First-principles data

According to HISS, Ga₃AuSc₂ [P3m1, No. 156] has a V/N of 18.2 Å³ per atom.
At the DFT (PBEsol) level, TiSi₂C₃ [P3m1, No. 156] shows a bulk modulus of 200 GPa.
At the DFT (PBEsol) level, La2RuGe [Amm2] (remark: without LO-TO splitting) shows a top zone-centre optical mode of 184 cm^-1.
At the PET-OMat-S (machine-learned potential) level, Ti₂HfC₂N [P3m1, No. 156] shows a formation energy from the elements of -1.22 eV per atom.
At the DFT (r2SCAN) level, Al₅N₂P₂Sb [R3m, No. 160] (+2.25% uniaxial strain along [11-20], other dimensions held) (remark: doubtful) shows a mean density of states in a window of roughly ±0.2 eV centred on EF of 0.163 states/eV per atom.
According to hybrid DFT (HSE06), ZrLaAs [P4/nmm, No. 129] has a V/N of 24.7 Å³ per atom.
At the hybrid DFT (HSE06) level, Al₂ZnGeN₄ [Pm, No. 6] shows a wavenumber of the lowest-lying optical phonon at the Brillouin zone centre (negative if imaginary) of 145.7 cm^-1.
According to LDA+U, PtPd₂MnO₆ [Cmmm, No. 65] (+1.5% biaxial strain in the (001) plane, other dimensions held) has a magnetic moment of 0.47 Bohr magnetons per atom.
According to MACE-MPA-0 (machine-learned potential), MoV₂O₈ [Cmm2, No. 35] (-0.75% uniaxial strain along [010]) has a V/N of 14.1 Å³ per atom. Measurements on unstrained MoV2O8 (Cmm2) find a volume of 13.18 Å³/atom (diffraction).
At the DFT (r2SCAN) level, AlIn₃Sb₂As₂ [R3m, No. 160] (-2.4% biaxial strain in the (0001) plane) shows a (0001) out-of-plane strain of 1.388 %.
At the DFT (PBEsol) level, rock-salt strontium monoxide shows a maximum phonon frequency at Γ (simulation cell) of 306.2 cm^-1.
At the DFT (r2SCAN) level, AuB₃ [P6̄m2, No. 187] (on the lattice of IrB3) shows a mean density of states in a window of roughly ±0.2 eV centred on EF of 0.053 states/eV per atom, a direction-averaged Drude plasma frequency of 4.277 eV, an intraband plasma frequency ωp (E ∥ ab) of 4.081 eV, a bare c-axis plasma frequency ωp,c of 4.646 eV, a (ρλ)_avg over directions of 29.33 10⁻¹⁶ Ω m² and a ρ0λ within the basal plane of 32.38 10⁻¹⁶ Ω m².
At the hybrid DFT (HSE06) level, BaGeN2 [P4/nmm] shows a mean density of states in a window of roughly ±0.2 eV centred on EF of 0.130 states/eV per atom, an elastic stiffness constant C11 of 157.5 GPa, an elastic stiffness constant C12 of 173.0 GPa, an elastic stiffness constant C13 of 60.02 GPa, an elastic stiffness constant C33 of 150.7 GPa and an elastic stiffness constant C44 of 36.41 GPa.
At the PET-OMat-S (machine-learned potential) level, Ru2CuPtO8 [Immm] (-1.5% biaxial strain in the (100) plane) (remark: without LO-TO splitting) shows a top zone-centre optical mode of 732 cm^-1.
According to AM05, Cs2HgGeSe4 [I-42m] has a computed band gap of 1.64 eV.
At the BEEF-vdW level, Au2AgPd2Sn [P-4m2] shows a V/N of 21.5 Å³ per atom.
At the rev-vdW-DF2 level, RuNbTi₃ [R3m, No. 160] shows a V/N of 16.0 Å³ per atom.
According to hybrid DFT (HSE06), In₄ZnPd [P4/mmm, No. 123] has a mean density of states in a window of roughly ±0.2 eV centred on EF of 0.344 states/eV per atom.
At the PET-MAD-S 1.6+D3(BJ) (machine-learned potential) level, Cd3Hg2Zn3S8 [P3m1] (-2% biaxial strain in the (0001) plane) shows a wavenumber of the lowest-lying optical phonon at the Brillouin zone centre (negative if imaginary) of 12.79 cm^-1.
At the hybrid DFT (HSE06) level, PtCaP [I4₁md, No. 109] (remark: without LO-TO splitting) shows a top zone-centre optical mode of 371 cm^-1.
At the DFT (r2SCAN) level, Zn₇S₃SeTe₃ [R3m, No. 160] shows a wavenumber of the lowest-lying optical phonon at the Brillouin zone centre (negative if imaginary) of 27.31 cm^-1.
At the r²SCAN-L level, NiTiGe [P6̄2m, No. 189] shows a mean density of states in a window of roughly ±0.4 eV centred on EF of 0.702 states/eV per atom.
At the DFT (PBEsol) level, ZnCdMgO₃ [R3m, No. 160] shows a computed minimum direct band gap of 0.556 eV.
According to DFT (r2SCAN), WAlSe4 [C2/m] has a ρ of 6.703 g/cm³, a mean nearest-neighbour (NN) spacing of 2.451 Å, a unit cell dimension a of 11.46 Å, a b-axis lattice constant of 7.087 Å, a c of 6.487 Å and a β (conventional cell) of 97.70 degrees.
At the rVV10 level, silicon(IV) chloride [I4̄2m, No. 121] (remark: without LO-TO splitting) shows a top zone-centre optical mode of 558 cm^-1.
At the DFT (r2SCAN) level, GaTiSi [Cmcm, No. 63] (at 6 GPa) shows a mean density of states in a window of roughly ±0.2 eV centred on EF of 0.463 states/eV per atom.
At the PET-MAD-S 1.6 (machine-learned potential) level, GaAl₃Rh₄Y₂ [Amm2, No. 38] shows a Voigt–Reuss–Hill shear modulus of 48.30 GPa, a Young's modulus (Voigt–Reuss–Hill average) of 128.1 GPa, a maximum phonon frequency at Γ (simulation cell) of 389.1 cm^-1, a mixing energy relative to YRh₂Ga₂ and YRh₂Al₂ in the I4/mmm structure of -4.080 meV atom⁻¹, a Poisson's ratio (Voigt–Reuss–Hill average) of 0.327 and a polycrystalline longitudinal sound velocity of 5.192 km/s.
At the PET-OMat-S (machine-learned potential) level, ordered Mg₀.₅Cd₀.₅Se [P4/mmm, No. 123] shows a wavenumber of the lowest-lying optical phonon at the Brillouin zone centre (negative if imaginary) of 45.36 cm^-1.
According to CHGNet 0.3.0 (machine-learned potential), Fe₂Sb₂O₇ [C2/m, No. 12] (on the lattice of Fe2As2O7) (remark: doubtful: it relaxed to a cell whose proportions differ from the given one's by over 8%) has a wavenumber of the lowest-lying optical phonon at the Brillouin zone centre (negative if imaginary) of 48.08 cm^-1.
According to MACE-MPA-0 (machine-learned potential), In₂Al₂PAsSb₂ [Cm, No. 8] has a V/N of 28.5 Å³ per atom.
According to DFT-LDA, SnNa₂GeI₆ [R3, No. 146] has a mh* (harmonic average over directions) of 0.207 m_e.
At the DFT (PBEsol) level, Al₄GaP₂As₃ [I4̄m2, No. 119] shows a wavenumber of the lowest-lying optical phonon at the Brillouin zone centre (negative if imaginary) of 71.71 cm^-1.